Calculated properties

r²SCAN+U gives Na4MnOF4 (P3m1) a maximum magnetic moment on an individual atom of 3.98 Bohr magnetons and a magnetic polarization J of 0.00 T. r²SCAN linear response, Monte Carlo gives Mn2Se3 (P-3m1) (transition: Curie) a linear-response Curie temperature T_C of 690 K. r²SCAN+U gives WTiO4 (I41md) a maximum magnetic moment on an individual atom of 0.92 Bohr magnetons, a magnetic polarization J of 0.35 T and an energy of the lowest non-ferromagnetic order relative to the ferromagnetic state of 7.9 meV per magnetic atom. DFT (PBE) predicts that tetragonal Fe2As (P4/nmm) has a net magnetization of 0.0 μB per atom. DFT (PBE) gives AlZnGd6 (P4/mmm) a crystal density of 7.54 g cm⁻³, a ΔE vs. competing phases of 31 meV per atom, an atomisation energy per atom of 3.50 eV/atom and a DOS at the Fermi level of 1.17 per eV per atom. DFT (PBE) gives LuOHF2 (Pnma) a ΔE_f of -3.0 eV/atom. DFT (PBE) predicts that TlTaSe3 (P63mc) has a crystal density of 7.30 g cm⁻³, a ΔE vs. competing phases of 52 meV per atom, an atomisation energy per atom of 4.21 eV/atom and a DOS at the Fermi level of 0.151 per eV per atom. DFT (r2SCAN) gives ZnRh2Ba (R-3m) an incompressibility of 100 GPa, an elastic shear modulus of 29 GPa and a Young's modulus of 79 GPa. r²SCAN+U+rVV10 predicts that CoCu2I4 (I-42m) has a ΔE_f of -0.2 eV/atom. rev-vdW-DF2 gives TaCs2Cl6 (Fm-3m) a volume per atom of 30 Å³/atom. In experiments on it, the volume is 30.10 Å³/atom (200 K, diffraction). r²SCAN+U predicts that TiFeBa2O6 (I4/mmm) has a maximum magnetic moment on an individual atom of 3.71 Bohr magnetons, a magnetic polarization J of 0.37 T, an unsigned degree of spin polarisation at E_F of 86 % and an energy of the lowest non-ferromagnetic order relative to the ferromagnetic state of 13 meV per magnetic atom. DFT (r2SCAN) gives Ta3O7F (Cmmm) a ΔE_f of -3.2 eV/atom. r²SCAN+rVV10 predicts that Al2O2BrCl (Amm2) has a net magnetization of 0.0 μB per atom. r²SCAN+rVV10 gives PbZrF8 (P-1) a ΔE_f of -3.1 eV/atom. r²SCAN+rVV10 gives Cs2TlBiBr6 (P-3m1) a computed direct gap E_g^dir of 3.38 eV. r²SCAN+rVV10 predicts that Tl3OI (R-3) has a net magnetization of 0.0 μB per atom.